First-principles data

orthorhombic perovskite yttrium scandate by diffusion Monte Carlo on cohesion (with LDA's fixed nodes) => cohesive energy by diffusion Monte Carlo 7.22 eV per atom
Ag4GdGe2 in Cmmm by r²SCAN => largest atomic moment 7.12 μB, magnetisation 0.00 T, size of the spin polarisation at Fermi level 0.0 %, lead of parallel spins over the best other order -6 meV per magnetic atom
CoMg5O6 in C2/m by r2SCAN+U => volume 9.4 Å³ per atom
spinel cadmium aluminate by r2SCAN+rVV10 => density 5.24 g/cm³, energy above competing phases 37 meV/atom, cohesive energy 5.63 eV/atom
NiTa4P in P4/nbm, no spin by r2SCAN+rVV10 => density 14.71 g/cm³, cohesive energy 7.62 eV/atom, states at Fermi level 0.642 per eV per atom
V4TiC4 in I4/m by r²SCAN => net moment 0.00 μB per atom
YZrFe4Si4 in P4/mmm by r²SCAN => volume 14.9 Å³ per atom
RhFe3Ti4 in Im-3m by GGA-PBE => volume 13.5 Å³ per atom
YUN3 in Pnma by GGA-PBE => density 8.63 g/cm³, energy above competing phases 32 meV/atom, cohesive energy 6.70 eV/atom
ReRbN2S in Pbcm by r²SCAN => energy of formation -0.47 eV per atom
Li2BeF4 (FLiBe) in R-3 by r2SCAN0 => volume 10.5 Å³ per atom [experiment: volume = 10.82 Å³/atom (diffraction)]
OsV2B2 in P4/mbm by GGA-PBE => density 10.27 g/cm³, energy above competing phases 63 meV/atom, cohesive energy 6.96 eV/atom, states at Fermi level 0.71 per eV per atom
FeF5 in I4/m by r2SCAN+U => calculated band gap 0.00 eV
NiAgF3 in C2/m, start: HSE06 by G0W0 from HSE06 => band gap by G0W0 from HSE06 4.59 eV, least direct gap within one spin by G0W0 from HSE06 4.97 eV, splitting of the conduction edge between the spins by G0W0 from HSE06 0.00 eV, splitting of the valence edge between the spins by G0W0 from HSE06 0.14 eV
ThSCl2 in Pnma by r2SCAN+D4 => density 5.76 g/cm³
Sn2IrTi2Li in I-42d by r²SCAN => density 7.67 g/cm³, energy above competing phases 223 meV/atom, cohesive energy 4.45 eV/atom, states at Fermi level 0.16 per eV per atom